DFT-r2SCAN run on orthorhombic ordered Sn₀.₁₈₇₅Si₀.₃₁₂₅Ge₀.₅ [Pmm2] (remark: doubtful: it includes the strain energy of another functional's geometry) finished: formation energy = 0.08 eV per atom
PET-OMat-S (machine-learned potential) run on rhombohedral SbFeO₃ [R3m] finished: B0 = 75 GPa
DFT-PBEsol run on CsCu2Br3 [Cmcm], -1% uniaxial strain along [010] finished: harmonic mean of the directional hole effective masses = 1.562 m₀, energy difference ΔE with respect to the unstrained lattice = 0.115 meV per atom, uniaxial stress σ (positive in tension) = -0.105 GPa
rev-vdW-DF2 run on monoclinic Au₃In₂Ag [C2/m] finished: N(E) within ~0.2 eV of EF = 0.265 states/eV per atom
PET-OMAD-S (machine-learned potential) run on NbWO4 [Cmmm], +1.6% uniaxial strain along [010], other dimensions held finished: energy difference ΔE with respect to the unstrained lattice = 5.440 meV per atom, uniaxial stress σ (positive in tension) = 9.226 GPa
HSE03 run on tetragonal Pb₃SnRu₂O₉ [P4/mmm] finished: net magnetic moment μ = 0.27 μB per atom
revTPSS run on monoclinic ordered PtGe₀.₃₇₅Si₀.₆₂₅ [Pm] (remark: doubtful: it includes the strain energy of another functional's geometry) finished: formation energy = -0.62 eV per atom
DFT-PBEsol run on Cu2ZnSnSe4 [I-42m], +1.6% biaxial strain in the (001) plane finished: lattice parameter a = 5.756 Å, unit-cell edge length c = 11.09 Å, D_calc = 5.667 g/cm^3, mean nearest-neighbor separation = 2.431 Å, minimum first-shell coordination distance d_min of Zn = 2.471 Å, first-shell Zn bond distance (max.) = 2.471 Å; vs experiment: unstrained Cu2ZnSnSe4 (I-42m): a = 5.688, c = 11.401 Å (powder XRD); unstrained Cu2ZnSnSe4 (stannite, I-42m): density 5.67 g/cm³ (298 K)
DFT-PBE run on tetragonal calcium titanate [I4/mcm] finished: lattice parameter a = 5.409 Å, unit-cell edge length c = 7.829 Å, D_calc = 3.942 g/cm^3, mean nearest-neighbor separation = 2.057 Å, minimum first-shell coordination distance d_min of Ca = 2.442 Å, first-shell Ca bond distance (max.) = 2.705 Å; vs experiment: a = 5.498, c = 7.783 Å (tetragonal I4/mcm, high-temperature phase, above 1498 K transition); CaTiO3 (perovskite, Pnma): density 3.98 g/cm³
DFT-PBEsol run on trigonal BePb₂S₂Se [P3m1] finished: harmonic mean of the directional hole effective masses = 0.581 m₀
DFT-PBEsol run on tetragonal Fe₂Co₆NiSi₃ [I4/mmm], under uniaxial strain of -1% in the [100] direction finished: N(E) within ~0.4 eV of EF = 0.900 states/eV per atom, spin polarization near the Fermi level = -46.31 %, largest atomic spin magnetic moment = 2.695 μ_B, energy difference ΔE with respect to the unstrained lattice = 0.742 meV per atom, uniaxial stress σ (positive in tension) = -1.927 GPa
DFT (LDA) run on orthorhombic IrNiSi₂ [Pmn2₁] finished: atomic volume = 13.0 Å^3/atom
DFT (LDA) run on trigonal Ta₂NbCo₉ [P3̄m1], under uniaxial strain of +3% in the [112̄0] direction finished: N(E) within ~0.4 eV of EF = 1.156 states/eV per atom
WC run on CdMgSTe [R3m], +3% biaxial strain in the (10-10) plane finished: calculated direct band gap = 0.358 eV
mBJ run on rhombohedral MgZnSn₂O₆ [R3] finished: electron effective mass m* = 0.35 m₀
revPBE run on trigonal BaAlSiH [P3m1], +1% (0001) biaxial strain, out-of-plane dimension fixed finished: electron effective mass m* = 0.32 m₀
DFT-r2SCAN run on hexagonal Mg2Ni [P6222], -1.2% biaxial strain in the (10-10) plane finished: N(E) within ~0.4 eV of EF = 0.460 states/eV per atom
GFN1-xTB (tight binding) run on cubic carbon (C) [Fd3̄m] finished: ΔE (vs. P63/mmc phase) = -212.2 meV per atom
SevenNet-0 (machine-learned potential) run on rhombohedral TaNbMoP₃ [R3], +1.6% equibiaxial strain in (101̄0) finished: energy difference ΔE with respect to the unstrained lattice = 7.114 meV per atom, avg. in-plane stress (+ = tension) = 4.545 GPa
SCAN run on monoclinic Cd₂Sc₂InGaO₈ [C2/m], -2% equibiaxial strain in (010) finished: harmonic mean of the directional hole effective masses = 1.450 m₀
DFT-r2SCAN run on WSeTe, 2D form, in-plane strain: +2.4%, biaxial finished: IP = 5.10 eV
DFT (LDA) run on tetragonal Mg₃Ga₂O₅Cl₂ [I4/mmm] finished: atomic volume = 12.7 Å^3/atom
DFT-PBE run on orthorhombic Sc₅Fe₂In₄ [Pbam] finished: largest atomic spin magnetic moment = 1.520 μ_B
DFT-PBE run on NaAgCl2 [P-3m1] finished: atomic volume = 22.6 Å^3/atom
DFT-PBE run on trigonal Cu₂GaAlO₄ [P3̄m1] finished: calculated direct band gap = 2.203 eV
DFT-PBEsol run on CsAu3Se2 [P-3m1], -0.75% biaxial strain in the (10-10) plane (remark: without LO-TO splitting) finished: maximum zone-center phonon frequency (no LO-TO splitting) = 245 cm⁻¹
GLLB-SC run on monoclinic ordered Si₀.₅Ge₀.₅ [C2/m] finished: harmonic mean of the directional hole effective masses = 0.148 m₀
AM05 run on monoclinic In₅GaAs₆ [Cm], +2.4% equibiaxial strain in (001) finished: atomic volume = 28.7 Å^3/atom
CHGNet 0.3.0 (machine-learned potential) run on TaVNb₂S₈, 2D form, in-plane strain: -1.2%, biaxial finished: energy difference ΔE with respect to the unstrained lattice = 1.675 meV per atom, avg. in-plane σ2D (tension > 0) = -0.654 N/m
DFT-r2SCAN run on RbFeAs3O9 [P-6c2] finished: largest atomic spin magnetic moment = 3.720 μ_B
MACE-MPA-0 (machine-learned potential) run on rhombohedral Mo₂CrN₃ [R32] finished: atomic volume = 9.4 Å^3/atom
vdW-DF-cx run on trigonal In₇GaWSe₇ [P3m1] finished: calculated bandgap = 0.00 eV